{"formula": "Mg5ZnP2BiAs", "sg": "Amm2", "case": "on the lattice of Cd5ZnP2BiAs", "xc": "DFT (PBEsol)", "remark": "doubtful: the gap is so narrow that the bands may be crossed or inverted", "theoretical minimum direct energy gap [eV]": 0.509}
{"formula": "1T-HfSe₂", "sg": "P3̄m1", "experiment": "smallest direct gap = 2.02 eV (1T, reflectivity)", "xc": "HSE06@PBE", "theoretical minimum direct energy gap [eV]": 2.282}
{"formula": "SrPbTi₂O₆", "sg": "I4mm", "xc": "DFT (r2SCAN)", "theoretical minimum direct energy gap [eV]": 2.502}
{"formula": "Na2TiO3", "sg": "C2/c", "case": "-0.5% uniaxial strain along [001]", "xc": "r2SCAN0", "theoretical minimum direct energy gap [eV]": 6.185}
{"formula": "ordered Sn₁.₅Ge₁.₅N₄", "sg": "R3", "xc": "HSE06@PBE", "theoretical minimum direct energy gap [eV]": 1.438}
{"formula": "In3Ga2Al3N8", "sg": "P3m1", "case": "+2.4% uniaxial strain along [11-20]", "xc": "DFT (PBE)", "theoretical minimum direct energy gap [eV]": 0.481}
{"formula": "alpha-quartz GeO2", "sg": "P3121", "experiment": "band gap = 6.6 eV (hexagonal, quartz type)", "xc": "HSEsol", "theoretical minimum direct energy gap [eV]": 5.101}
{"formula": "ferroelectric orthorhombic HfO₂", "experiment": "HfO2 (monoclinic, P21/c): smallest direct gap = 5.61 eV (powder, 300 K, diffuse reflectance)", "xc": "GW (G₀W₀@PBE)", "theoretical minimum direct energy gap [eV]": 6.297}
{"formula": "GeSiO4", "sg": "Cmmm", "case": "+3% uniaxial strain along [100], other dimensions held", "xc": "PBE0", "theoretical minimum direct energy gap [eV]": 5.365}
{"formula": "Si₂GeO₆", "sg": "C222", "case": "ε_biax = +2.25% in the (001) plane, all other strains zero", "xc": "HSE06@PBE", "theoretical minimum direct energy gap [eV]": 6.369}
{"formula": "cubic K2SiF6", "sg": "Fm-3m", "case": "-1.5% uniaxial strain along [111]", "experiment": "unstrained K2SiF6 (Fm-3m): optical gap = 9.6 eV (powder, 7.3 K, exciton peak in synchrotron VUV luminescence excitation spectrum)", "xc": "HSEsol", "theoretical minimum direct energy gap [eV]": 9.770}
{"formula": "ordered Ga₀.₅Al₀.₅N", "sg": "P3m1", "case": "(0001) in-plane biaxial strain of +1%", "xc": "HSE06@PBE", "theoretical minimum direct energy gap [eV]": 3.814}